First-principles data

* MgLaZnIn2 [I4mm]: SevenNet-0 (machine-learned potential) lowest optical phonon frequency at Γ (imaginary shown as negative) 12.78 cm^-1
* orthorhombic Ti3Nb3Pt2 [Pmm2]: MACE-MPA-0 (machine-learned potential) V/N 16.8 Å³/atom
* Pb7Ge9 [P3m1], on the lattice of Sn7Ge9: hybrid DFT (HSE06) density of states within about 0.4 eV of the Fermi energy 0.157 states/eV per atom
* rhombohedral Sc3S2 [R-3m]: DFT (r2SCAN) E_form -1.72 eV atom⁻¹
* MoO3 [P63], -1.2% biaxial strain in the (10-10) plane: DFT (r2SCAN) (remark: without LO-TO splitting) highest phonon wavenumber at q = 0 (without LO–TO splitting) 989 cm^-1 [experimental value: unstrained MoO3 (orthorhombic alpha, Pnma): highest zone-centre phonon 994 cm⁻¹ (powder, micro-Raman)]
* monoclinic La6AsP3Se2 [C2]: DFT (r2SCAN) V/N 28.4 Å³/atom
* rhombohedral Pb3Sn2S3Se2 [R3m]: DFT (r2SCAN) (remark: doubtful: the gap is so narrow that the bands may be inverted) electron band mass 0.11 m_e
* trigonal WRu5N3 [P3m1]: r2SCAN+SOC V/N 11.2 Å³/atom